Calculations on a phosphorus-on-nitrogen substitution in GaFeMn6N2 in Fm-3m (substitution level 1/8) with r²SCAN yield a density of states within about 0.4 eV of the Fermi level of 0.492 states/eV per atom, a spin polarisation near the Fermi level of -30.99 %, a net spin moment of the cell of 87.5 μB and a largest spin moment on one atom of 3.247 μB.
Calculations on NiFeSe4 in C2/m with rMS-RPBEl yield a density of states within about 0.2 eV of the Fermi level of 0.521 states/eV per atom, a spin polarisation near the Fermi level of -42.07 % and a largest spin moment on one atom of 1.426 μB.
With HSE, we obtain for the (11-20) surface plane of HgCaBr2 in R-3m (6.2 Å slab) (remark: doubtful: it includes the strain energy of another functional's geometry) a surface energy of 0.24 J/m2.
With GGA-PBEsol, we obtain for the (001) surface plane of SmKF4 in Pnma (15.3 Å slab) (remark: doubtful: the run may have ended in a false, metastable or unconverged electronic or spin state) a work function of 4.51 eV.
Calculations on Rb4CuSi2O7 in P-1 with HSE yield a lattice constant a of 6.330 Å, a lattice constant b of 7.158 Å and a lattice constant c of 7.224 Å.
Calculations on VHfO4 in C2/m with GGA-PBEsol yield a largest spin moment on one atom of 0.754 μB.
With GGA-PBEsol, we obtain for VMgO3 in Cmcm an electron effective mass of 2.15 m_e.
With r²SCAN, we obtain for a neutral yttrium vacancy (11-fold site) in ZnY6Te2 in P-62m (27-atom host supercell) a density of states within about 0.4 eV of the Fermi level of 1.023 states/eV per atom.
With HSE, we obtain for a neutral zirconium vacancy (site 2 of 2) in SnAuZr4C2 in P-6m2 (32-atom cell, chemical potentials of the pure elements) (remark: doubtful: it includes the strain energy of another functional's geometry) a formation energy of 4.55 eV.
Calculations on dinickel silicide in P4/nmm with MACE-MPA-0 (machine-learned potential) yield a volume of 11.5 Å³/atom. Experiment gives Ni2Si (P63/mmc) a volume of 10.51 Å³/atom (diffraction).
With SOGGA, we obtain for a chlorine-on-sulfur substitution (site 2 of 10) in InZn3CuS5 in P1 (5% Cl substitution) (remark: doubtful: the moment doesn't fit the electron count, so bands are partly filled on this k-mesh) a net spin moment of the cell of 0.748 μB and a largest spin moment on one atom of 0.206 μB.
Calculations on a free-standing 2D crystal of MoTaS3Se in Pmc21 (1 ML) with DFT-LDA (remark: doubtful: it includes the strain energy of another functional's geometry) yield a formation energy of -1.00 eV/atom.